compound	space group	case	functional	remark	result	lab value
Ba2LaTaO6	C2/m	-3% biaxial strain in the (001) plane, other dimensions held	MGGAC	-	calculated lowest direct band-gap energy E_dir 4.494 eV	-
AlPGeS	P3m1, #156	-	DD-RSH-CAM	-	calculated lowest direct band-gap energy E_dir 2.915 eV	-
SnCN2	P63/mmc, #194	-	DFT-HSE06	doubtful	calculated lowest direct band-gap energy E_dir 2.210 eV	-
Cs2TeBr3Cl3	Cm, #8	-	DFT-HSE06	-	calculated lowest direct band-gap energy E_dir 3.285 eV; m_h* (harmonic average over directions) 1.638 m₀; arithmetic mean of the Voigt and Reuss shear moduli 4.60 GPa; Young's modulus (Voigt–Reuss–Hill average) 11.64 GPa; Poisson's ratio (Hill) 0.264; polycrystalline longitudinal sound velocity 1.978 km/s	-
K2Na2SeTe	P4mm	-	DFT-HSE06	-	calculated lowest direct band-gap energy E_dir 2.745 eV	-
Cs3Ag3P2	R-3m	-	DD-RSH-CAM	-	calculated lowest direct band-gap energy E_dir 2.464 eV	-
LiI	P63/mmc, #194	-	HSEsol+SOC	-	calculated lowest direct band-gap energy E_dir 4.564 eV	LiI (rock salt, Fm-3m): band gap 6.1 eV (mostly low-temperature values)
Al2Se5	I4/m	+2% uniaxial strain along [100]	AM05	-	calculated lowest direct band-gap energy E_dir 1.797 eV	-
CdMgSSe	P3m1, #156	at 2 GPa	r2SCAN+D4	-	calculated lowest direct band-gap energy E_dir 1.827 eV	-
HgAg2GeSSe3	Cm, #8	-0.5% biaxial strain in the (001) plane	DFT-HSE06	-	calculated lowest direct band-gap energy E_dir 0.788 eV	-
ordered Hg0.2Zn0.8Te	I-4m2, #119	+2.4% shear strain between [100] and [001]	DFT-HSE06	-	calculated lowest direct band-gap energy E_dir 1.506 eV; strain energy 1.604 meV/atom; shear stress τ 0.710 GPa	-
ordered InAs0.2Sb0.8	R3m, #160	on the lattice of Ga5AsSb4	DFT-HSE06	-	calculated lowest direct band-gap energy E_dir 0.346 eV	-
ZnPb2SSe2	P-3m1, #164	on the lattice of Pb2SnSSe2	DFT-HSE06	-	calculated lowest direct band-gap energy E_dir 0.924 eV	-
Zn2GeO4	Cmmm, #65	on the lattice of Zn2SnO4	DFT-PBEsol	-	calculated lowest direct band-gap energy E_dir 0.556 eV	unstrained Zn2GeO4 (R-3): band gap 4.4 eV (powder, diffuse reflectance)
CuMgP	F-43m, #216	-	DFT-HSE06	-	calculated lowest direct band-gap energy E_dir 1.711 eV	-
BiAgCs2Br6	Fm-3m, #225	at 6 GPa	DFT-HSE06	-	calculated lowest direct band-gap energy E_dir 3.213 eV	BiAgCs2Br6 (Fm-3m): smallest direct gap 2.5 eV (film, optical absorption)
MgCa2Se3	Immm, #71	-	DFT-PBEsol	-	calculated lowest direct band-gap energy E_dir 2.441 eV	-
RbKCs2S2	P-4m2, #115	-	DFT-HSE06	-	calculated lowest direct band-gap energy E_dir 2.885 eV	-
chalcopyrite ZnGeAs2	-	-	DD-r2SCANH	-	calculated lowest direct band-gap energy E_dir 0.891 eV	band gap 1.15 eV (chalcopyrite, 300 K)
Cd4SSeTe2	R3m, #160	+0.5% biaxial strain in the (0001) plane	mBEEF	-	calculated lowest direct band-gap energy E_dir 0.665 eV	-
cinnabar-type HgO	-	+1.5% biaxial strain in the (11-20) plane	HSE12s	-	calculated lowest direct band-gap energy E_dir 2.898 eV	-
SnFBr	C2/m, #12	at 8 GPa	DFT-HSE06	-	calculated lowest direct band-gap energy E_dir 2.763 eV	-
CaSe2	C2/m, #12	-	DFT-HSE06	-	calculated lowest direct band-gap energy E_dir 0.993 eV	-
PbZnP2	I-42d, #122	-	DFT (LDA)	doubtful: the gap is so narrow that the bands may be crossed or inverted	calculated lowest direct band-gap energy E_dir 0.104 eV	-